When wurtzite GaP (P63mc) is calculated with GGA-PBE, the shear modulus (Hill average) is 50.77 GPa, the Young's modulus (Hill average) is 124.7 GPa, the energy relative to the zinc blende structure is 9.14 meV/atom, the Poisson's ratio (Hill average) is 0.228 and the Vickers hardness (empirical estimate) is 7.667 GPa. When GaP (F-43m) is measured, the shear modulus is 55.3 GPa (isotropic average of measured elastic constants), the Young's modulus is 140 GPa, the Poisson's ratio is 0.31 (single crystal) and the Knoop hardness is 9.5 GPa.
When B2NP (No. 187) is calculated with rev-vdW-DF2, the energy of formation is 0.11 eV/atom.
When SiO2 (No. 119) is calculated with MACE-MPA-0 (machine-learned potential), the volume is 21.4 Å³/atom. Experiment gives SiO2 (P3221) a volume of 12.56 Å³/atom (diffraction).
When CuPt-ordered Ga2AsSb (R3m) (-3% uniaxial strain along [1-100]) is calculated with GGA-PBE, the density of states within about 0.2 eV of the Fermi level is 0.032 states/eV per atom, the energy relative to the unstrained cell is 6.503 meV/atom and the uniaxial stress, positive in tension is -2.496 GPa.
When Hf3Nb3Al2C4 (No. 156) is calculated with SevenNet-l3i5 (machine-learned potential), the lowest optical phonon at the zone centre (negative if imaginary) is 36.81 cm⁻¹.
We ran RPBE on SnSi2CGe2 (P3m1) (at 15 GPa) and found that its density of states within about 0.4 eV of the Fermi level is 0.156 states/eV per atom.
We ran GFN1-xTB (tight binding) on B6N5P (No. 8) (-1% equibiaxial strain in (010)) and found that its volume is 6.8 Å³/atom.
When Ba3Al2Si2 (Immm) (+1.5% biaxial strain in the (100) plane) is calculated with r²SCAN, the density of states within about 0.2 eV of the Fermi level is 0.398 states/eV per atom, the energy relative to the unstrained cell is 3.431 meV/atom and the mean in-plane stress, positive in tension is 1.191 GPa.
We ran PET-OMat-S (machine-learned potential) on Cr3Fe3Ni2C2 (No. 115) (uniaxial strain ε = +1.6% along [110]) and found that its energy relative to the unstrained cell is 1.687 meV/atom and its uniaxial stress, positive in tension is 3.093 GPa.
When MoReS3Se (No. 156) is calculated with PBE+D3(BJ), the volume is 17.8 Å³/atom.
We ran GFN1-xTB (tight binding) on Si6CGe5 (No. 156) (under 6 GPa) and found that its calculated band gap is 0.00 eV.
When CuCoAl2 (No. 225) (constrained to the IrCoAl2 lattice) is calculated with GGA-PBEsol, the mean distance to the nearest neighbour is 2.532 Å and the mean distance from the Cu site to its 8 nearest neighbours is 2.532 Å.